Computed values

triclinic ZnAlCl4 (P-1, No. 2) was studied in r2SCAN+D3(BJ), where its volume equals 26.0 Å³ per atom. orthorhombic Ca2PdNiZn (Imm2, No. 44) (at p = 20 GPa) was studied in HSE, where its volume equals 16.7 Å³ per atom. Within GGA-PBEsol, tetragonal In4PAsSb2 (P-42m, No. 111) is found to have a volume of 30.5 Å³ per atom. monoclinic TaNbAs4 (Cm, No. 8) was studied in GGA-PBEsol, where its volume equals 17.7 Å³ per atom. Sc2Pd2ZnAu (Amm2) was studied in HSE, where its volume equals 17.2 Å³ per atom. Within MACE-MPA-0 (machine-learned potential), InBiTa2O8 (P-1) (-1.6% biaxial strain in the (001) plane) is found to have a volume of 12.9 Å³ per atom. Within r²SCAN, Ni3Sn (P63/mmc) (-1.6% biaxial strain in the (10-10) plane) is found to have a volume of 12.3 Å³ per atom. Measurements on unstrained Ni3Sn (P63/mmc) find a volume of 12.89 Å³/atom (diffraction). tetragonal CaLi2InS4 (I-42m, No. 121) was studied in vdW-DF-cx (remark: doubtful: it relaxed to a cell whose proportions differ from the given one's by over 8%), where its volume equals 20.5 Å³ per atom. Within r²SCAN, CaRh2C2 (Fddd) is found to have a volume of 13.6 Å³ per atom. Within GGA-PBEsol, cubic perovskite CsCaBr3 is found to have a volume of 36.0 Å³ per atom. tetragonal CrRh2Sn (I4/mmm, No. 139) (uniaxial strain ∥ [110]: -1%) was studied in GGA-PBEsol, where its volume equals 14.6 Å³ per atom. trigonal Mg5HgO6 (P-3m1, No. 164) was studied in GGA-PBEsol, where its volume equals 10.1 Å³ per atom. alpha-cristobalite GeO2 (P41212) (+0.75% uniaxial strain along [100]) was studied in r2SCAN-L, where its volume equals 14.4 Å³ per atom. As measured, unstrained GeO2 (P42/mnm) has a volume of 9.23 Å³/atom (diffraction). Within rVV10, rhombohedral CaMgBiBr (R-3m, No. 166) is found to have a volume of 30.9 Å³ per atom. Ba2Ag (Amm2) was studied in GGA-PBEsol, where its volume equals 44.3 Å³ per atom. Within GFN1-xTB (tight binding), TiSi3C4 (Amm2) (-1% biaxial strain in the (001) plane) is found to have a volume of 11.2 Å³ per atom. Within SevenNet-l3i5 (machine-learned potential), GaAl3Sb3As (Pmm2) (+0.75% biaxial strain in the (100) plane) is found to have a volume of 28.9 Å³ per atom. Within HSE03, rhombohedral In3Ga2Tl2P7 (R3m, No. 160) is found to have a volume of 24.7 Å³ per atom. PrPt5 (P6/mmm) was studied in MACE-MPA-0 (machine-learned potential), where its volume equals 18.9 Å³ per atom. As measured, it has a volume of 18.10 Å³/atom (diffraction). Within HSE, hexagonal WPt5 (P-62m, No. 189) (uniaxial strain ∥ [1-100]: +3%) is found to have a volume of 15.2 Å³ per atom. Within GGA-PBEsol, β1-Cu3Al (biaxially strained by +2% in the (111) plane) is found to have a volume of 12.4 Å³ per atom. Within HSE03, Bi4S5Te (C2/m) is found to have a volume of 32.0 Å³ per atom. cubic Ag3AsSe4 (P-43m, No. 215) was studied in DFT-LDA, where its volume equals 25.3 Å³ per atom. Within GGA-PBEsol, hexagonal Hf2ZnN (P6_3/mmc, No. 194) is found to have a volume of 15.3 Å³ per atom. rhombohedral Bi (R-3m) (-0.8% biaxial strain in the (11-20) plane) was studied in GGA-PBEsol, where its volume equals 34.1 Å³ per atom. In experiments on unstrained Bi (R-3m), the volume is 35.38 Å³/atom (diffraction). Within mBEEF, Nb2Ir3 (Immm) is found to have a volume of 15.1 Å³ per atom. Within r²SCAN, tetragonal RbKNa2S2 (P4mm, No. 99) is found to have a volume of 26.9 Å³ per atom. Within GGA-PBEsol, TiSi2-type TiGe2 (biaxially strained by +1% in the (100) plane) is found to have a volume of 15.7 Å³ per atom. Experiment gives unstrained TiGe2 (Fddd) a volume of 15.97 Å³/atom (diffraction). Within SevenNet-l3i5 (machine-learned potential), trigonal PNO (P3_2, No. 145) is found to have a volume of 11.6 Å³ per atom. ScAlN2 (I41/amd) (-4.5% biaxial strain in the (110) plane) was studied in r²SCAN, where its volume equals 9.4 Å³ per atom. Within optB86b-vdW+U, monoclinic Mg2Ta2O7 (C2/m, No. 12) is found to have a volume of 13.7 Å³ per atom. Within rSCAN, cubic Mo3Pd (Pm-3n, No. 223) is found to have a volume of 15.4 Å³ per atom.